1. cubic potassium trifluorozincate: PET-MAD-S 1.6 (machine-learned potential) average volume per atom 13.2 Å³/atom [lab value: volume = 13.29 Å³/atom (diffraction)]
2. L1₁-ordered PtCu, under uniaxial strain of +1.5% in the [0001] direction: SevenNet-0 (machine-learned potential) strain energy per atom 2.264 meV/atom, uniaxial stress σ (positive in tension) 3.358 GPa
3. NbMo (P21/m): DFT-r2SCAN Hill-averaged Poisson ratio 0.352, polycrystalline P-wave velocity 5.824 km s⁻¹, polycrystalline transverse sound velocity 2.783 km s⁻¹, ΘD (elastic) 364.8 K [lab value: Nb0.5Mo0.5 (alloy, bcc, Im-3m): Debye temperature = 380 K (calorimetric)]
4. B4C3 (R-3m): HSEsol calculated direct band gap 3.219 eV
5. rock-salt HfN (Fm-3m): DFT-PBEsol (remark: without LO-TO splitting) ω_max(Γ) 510 1/cm
6. cubic gallium(III) phosphide: revTPSS electron band mass 0.30 m0 [lab value: electron mass = 0.25 m_e (n-type, cyclotron mass, B along [100], pulsed-field cyclotron resonance)]
7. L12 TiPd3 (Pm-3m): DFT-PBEsol intrinsic resistivity at 300 K 11.8 μΩ-cm
8. 3C-silicon carbide, under uniaxial strain of -2% in the [110] direction: DFT-r2SCAN calculated direct band gap 4.877 eV [lab value: unstrained SiC (cubic, F-43m): smallest direct gap = 6.0 eV (300 K)]
9. MoGe (P-6m2): DFT-PBEsol crystal density 9.002 g/cm³, average distance from each atom to its closest neighbor 2.559 angstrom, lattice parameter a 3.168 angstrom, c-axis length 3.578 angstrom, ⟨dNN⟩ (Ge site, 6-fold coordination) 2.559 angstrom
10. SrAs (P-62m): PET-OMAD-S (machine-learned potential) G_Hill 22.62 GPa, Young's modulus (Voigt–Reuss–Hill average) 57.28 GPa, elastic tensor component C11 69.78 GPa, elastic tensor component C12 29.67 GPa, elastic tensor component C13 26.88 GPa, elastic tensor component C33 61.94 GPa
11. gallium-I, at 5 GPa: DFT-PBE min. optical phonon freq. at Γ (imag. as negative) 77.85 1/cm
12. fluorite-type lanthanum dihydride (Fm-3m): DFT-PBE min. optical phonon freq. at Γ (imag. as negative) 800.2 1/cm
13. cubic SrF2 (Fm-3m), -2.4% biaxial strain in the (001) plane: PET-OMat-S (machine-learned potential) average volume per atom 16.3 Å³/atom [lab value: unstrained SrF2 (Fm-3m): volume = 16.26 Å³/atom (diffraction)]
14. Co4HfZrSi4 (Cmmm): PET-OMAD-S (machine-learned potential) G_Hill 104.8 GPa, Young's modulus (Voigt–Reuss–Hill average) 264.6 GPa, maximum zone-centre vibrational frequency of the computational cell 517.1 1/cm, mixing energy relative to Co2HfSi2 and Co2ZrSi2 in the I4/mmm structure 0.169 meV/atom, Hill-averaged Poisson ratio 0.262, polycrystalline P-wave velocity 6.433 km s⁻¹
15. Heusler LiIrGa2: PET-OMAD-S (machine-learned potential) formation energy -0.50 eV/atom
16. CdSnSeTe (P3m1): DFT (LDA) calculated band-gap energy 0.00 eV
17. BeCdSSe (P3m1): MACE-MPA-0 (machine-learned potential) min. optical phonon freq. at Γ (imag. as negative) 90.28 1/cm
18. YAlN2 (P3m1): DFT-PBE (remark: without LO-TO splitting) ω_max(Γ) 693 1/cm
19. SrZnSbF (P4/nmm): PET-OMAD-S (machine-learned potential) G_Hill 18.80 GPa, Young's modulus (Voigt–Reuss–Hill average) 49.90 GPa, elastic tensor component C11 97.52 GPa, elastic tensor component C12 27.57 GPa, elastic tensor component C13 38.96 GPa, elastic tensor component C33 48.56 GPa
20. zinc-blende beryllium sulphide, at 9 GPa: r²SCAN+D3(BJ) direction-averaged hole mass mh (harmonic mean) 0.444 m0
21. GaBAs2 (P-4m2), -2.4% (001) biaxial strain: DFT-r2SCAN ε⊥ (normal to the (001) plane) 1.468 %
22. hexagonal diamond silicon: DFT-PBE B0 89 GPa [lab value: Si (phase not stated): bulk modulus = 99.2 GPa (single crystal, 77.2 K, from single-crystal elastic constants)]
23. HgZn2S3 (I-4m2): DFT-PBEsol formation energy -0.58 eV/atom
24. nitratine (sodium nitrate) (R-3c), at 2.5 GPa: HSE06@PBE calculated direct band gap 5.567 eV
25. NiAs-type IrSn, +1.6% (0001) biaxial strain: DFT-r2SCAN D(E) averaged from about 0.2 eV below to about 0.2 eV above EF 0.408 states/eV per atom, mean magnitude of the group velocity on the Fermi surface 7.753 10⁵ m/s, isotropically averaged Drude plasma energy 6.293 eV, unscreened plasma energy in the basal plane 6.799 eV, c-axis Drude plasma frequency 5.136 eV, mean ρ0 × λ over crystal directions 11.13 10⁻¹⁶ Ω m²
26. sodium hexafluorophosphate (Fm-3m): DFT-r2SCAN calculated direct band gap 8.401 eV
27. wurtzite cadmium selenide (P63mc): DFT-r2SCAN energy difference ΔE with respect to the zincblende phase -0.05 meV/atom
28. TiGe3 (I4/mmm): rev-vdW-DF2 (remark: without LO-TO splitting) ω_max(Γ) 207 1/cm
29. B2 ZrRu: DFT-PBE D(E) averaged from about 0.2 eV below to about 0.2 eV above EF 0.307 states/eV per atom, mean magnitude of the group velocity on the Fermi surface 6.972 10⁵ m/s, isotropically averaged Drude plasma energy 4.975 eV, mean ρ0 × λ over crystal directions 15.59 10⁻¹⁶ Ω m²
30. ordered InP0.5Sb0.5 (P3m1): revPBE D(E) averaged from about 0.2 eV below to about 0.2 eV above EF 0.044 states/eV per atom
31. NaSbN2 (R-3m): DFT-PBEsol (remark: without LO-TO splitting) ω_max(Γ) 572 1/cm
32. carbon (R-3m), -3% (0001) biaxial strain: rev-vdW-DF2 strain energy per atom 67.91 meV/atom, mean in-plane stress σ∥ (positive = tensile) -42.82 GPa